WC gives Ni (Fm-3m) (+1.5% biaxial strain in the (001) plane, other dimensions held) a calculated band gap of 0.00 eV. When unstrained Ni (Fm-3m) is measured, the band gap is 0 eV (a metal, no gap).
BLYP gives N$_6$Nb$_5$Zr (Cmmm) a calculated band gap of 0.00 eV.
GW (G0W0@PBE) predicts that BClN$_2$Ti (I-4m2) (on the lattice of BZrN2Cl) has a calculated band gap of 2.01 eV.
DFT-LDA predicts that Ge4SeTe3 (C2/m) has a calculated band gap of 0.40 eV.
GGA-PBEsol gives NiS (P4$_2$/mmc) a calculated band gap of 0.00 eV. Experiment gives NiS (hexagonal NiAs-type, low-temperature phase, P63/mmc) a band gap of 0.15 eV (single crystal, optical reflectivity).
HSE gives Ba2SrTi3O9 (P4/mmm) (-0.5% uniaxial strain along [001]) a calculated band gap of 3.15 eV.
GGA-PBE predicts that MnSbO3 (C2/c) (spins ferromagnetic) has a calculated band gap of 0.00 eV.
GW (G0W0@PBE) predicts that BiBr$_2$F$_2$Na (P4mm) has a calculated band gap of 3.02 eV.
PBE+D3 gives Hg$_3$SeTe$_5$Zn$_3$ (P3m1) (+1.5% biaxial strain in the (0001) plane) a calculated band gap of 0.00 eV.
GFN1-xTB (tight binding) gives B$_3$N$_2$P (Cm) (-1.2% uniaxial strain along [010]) a calculated band gap of 2.52 eV.
HSE06@PBE predicts that In$_2$LaN$_3$ (P-3m1) (P-3m1 order with 33% unlike pairs) has a calculated band gap of 1.25 eV.
GGA-PBEsol predicts that CaGe$_2$Sc$_2$ (P4mm) (on the lattice of CaSc2Si2) (remark: doubtful: the gap is so narrow that the bands may be crossed or inverted) has a calculated band gap of 0.09 eV.
GGA-PBE predicts that As$_3$Ga$_3$In$_2$N$_2$ (Imm2) (+1% uniaxial strain along [100], other dimensions held) has a calculated band gap of 0.00 eV.
GLLB-SC predicts that a sheet of MoW2Te6 has a calculated band gap of 1.64 eV.
GGA-PBE gives GeO$_6$Si$_2$ (C222) a calculated band gap of 4.31 eV.
GW (G0W0@LDA) gives rhombohedral BaO$_3$Ti a calculated band gap of 4.34 eV. When BaO3Ti (P4mm) is measured, the band gap is 3.3 eV (n-type).
DFT-LDA predicts that Se$_4$SnW (Pmn2$_1$) has a calculated band gap of 0.00 eV.
DFT-LDA gives a sheet of SnSiSSe3 (+2.4% biaxial strain in its plane) a calculated band gap of 0.00 eV.
HSEsol predicts that SSeSn (P6$_3$mc) (on the lattice of WSSe) has a calculated band gap of 0.00 eV. Measurements on SSeSn (alloy, P-3m1) find a band gap of 1.59 eV (nanostructure, diffuse reflectance).
PBE0 gives BPO4 (P3221) (at 15 GPa) a calculated band gap of 10.64 eV.
GGA-PBE gives Pb2ZrTiO6 (P4mm) (+0.75% uniaxial strain along [100]) a calculated band gap of 1.59 eV.
HSE06@PBE predicts that MoO$_9$W$_2$ (P-3m1) (-0.8% uniaxial strain along [0001]) has a calculated band gap of 1.94 eV.
MS2 gives AgInO$_6$Ti$_2$ (I-42m) a calculated band gap of 1.13 eV.
GW (G0W0@PBE) predicts that ordered Ge$_{0.375}$Si$_{0.625}$ (Cmm2) (at 4 GPa) has a calculated band gap of 0.75 eV.
HSE06@PBE gives a free-standing 2D crystal of HgPSSe$_2$ a calculated band gap of 2.32 eV.
r²SCAN gives InS$_6$Ti$_2$Tl (Pmm2) (on the lattice of TlGaTi2S6) a calculated band gap of 0.26 eV.
DFT-LDA gives MoSe$_3$TeTi (P3m1) (on the lattice of WMoSe3Te) a calculated band gap of 0.00 eV.
AM05 predicts that Al$_2$BiLaO$_6$ (P4/nbm) has a calculated band gap of 2.89 eV.
GGA-PBEsol predicts that As$_6$Nb$_5$Ta (P-6m2) has a calculated band gap of 0.00 eV.
GW (G0W0@PBE) gives rutile GeO2 (P42/mnm) a calculated band gap of 3.05 eV. In experiments on it, the optical gap is 5.35 eV (rutile, direct-allowed transition).
SCAN predicts that B$_6$N$_5$P (Cm) has a calculated band gap of 1.67 eV.
GGA-PBEsol gives Ge$_2$Ni$_2$Pt$_4$Si (Amm2) (-3% biaxial strain in the (001) plane, other dimensions held) a calculated band gap of 0.00 eV.